Computed values

| formula | space group | case | theory | remark | electron effective mass [m_e] | experiment |
|---|---|---|---|---|---|---|
| YGa2N3 | P-3m1 | constrained to the YSc2N3 lattice | DFT (LDA) | - | 0.25 | - |
| titanium orthosilicate | P2/c | under 8 GPa | DFT-PBEsol | doubtful | 2.11 | - |
| Mg4GeSiO8 | P3m1 | - | DFT-PBEsol | - | 0.40 | - |
| ScTiTaO6 | P42nm | on the lattice of AlTiTaO6 | DFT-PBE | - | 1.82 | - |
| orthorhombic magnesium germanium nitride | Pna21 | +3% uniaxial deformation along [010], cell otherwise fixed | DFT-PBE | - | 0.23 | - |
| tetragonal SrTiO3 | I4/mcm | -3% biaxial strain in the (001) plane, other dimensions held | DFT (LDA) | - | 0.61 | unstrained SrTiO3 (I4/mcm): electron mass = 1.5 m_e (single crystal, quantum oscillations) |
| Ga3Al5As8 | P3m1 | under biaxial strain of -1.2% in the (11-20) plane | DFT (LDA) | - | 0.13 | - |
| brownmillerite Sr2In2O5 | - | uniaxial strain ε = -0.8% along [100] | DFT-r2SCAN | - | 0.32 | - |
| 2H-tungsten diselenide | - | under biaxial strain of -2% in the (0001) plane | DFT (LDA) | - | 0.38 | - |
| CdZnTe2 | R3m | shear strain of +2.25% between the [1-100] and [11-20] directions | DFT-PBEsol | - | 0.07 | - |
| rubidium telluride | P63/mmc | - | SCAN | - | 0.26 | - |
| Ag3AsO3 | R3c | under biaxial strain of +1% in the (0001) plane | AM05 | doubtful: the k-points may have missed a band edge, or a crossing of bands | 1.22 | - |